Task: estimate the SCAN result for cubic Laves phase ZrV2.
Answer: net moment 0.28 μB/atom

Q: What does r²SCAN+rVV10 give for rhombohedral B4C?
A: The energy of formation is -0.05 eV/atom.
When B4C (R-3m) is measured, the formation enthalpy is -71 kJ/mol (298 K).

Task: estimate the HSE06+D3 result for ε-FeSi (P213).
Answer: spin moment of Fe 1.86 μB

Task: estimate the DFT-HSE06 result for Cr5 Se8 Tl1 (C2/m, #12).
Answer: lattice constant a 18.980 Å, lattice constant b 3.667 Å, lattice constant c 9.124 Å and cell angle β 105.57 degrees
When it is measured, a = 18.699, b = 3.594, c = 8.942 Å (diffraction, on the paper's own axes).

Task: estimate the vdW-DF2 result for L12 TmIn3.
Answer: lattice constant a 4.795 Å
In the lab, it shows a = 4.561 Å (ordered Cu3Au type).

Task: estimate the r²SCAN+rVV10 result for monoclinic double perovskite Sr2InNbO6.
Answer: energy of formation -2.96 eV/atom

Q: What does BEEF-vdW give for cadmoselite (CdSe)?
A: The lattice constant a is 4.418 Å and the lattice constant c is 7.222 Å.
In experiments on it, a = 6.05 Å.

Q: What does RPA give for Mn1 Ni1 (P4/mmm, #123) (r2SCAN-optimized structure)?
A: The cohesive energy is 3.54 eV per atom.

Task: estimate the BLYP result for cubic FeS2.
Answer: volume 14.2 Å³/atom
When it is measured, the volume is 13.25 Å³/atom (295 K, diffraction).

Task: estimate the MS2 result for CsB3O5 (P212121).
Answer: volume 13.8 Å³/atom
Experiment gives it a volume of 13.49 Å³/atom (diffraction).

Q: What does r²SCANh give for B6 La1 (Pm-3m, #221)?
A: The energy of formation is -0.63 eV/atom.
Experiment gives it a formation enthalpy of -0.592 eV/atom (cubic hexaboride).

Q: What does PBE0 give for NaVSi2O6 (C2/c)?
A: The volume is 10.7 Å³/atom.
When NaVSi2O6 (C2/c) is measured, the volume is 10.67 Å³/atom (296 K, diffraction).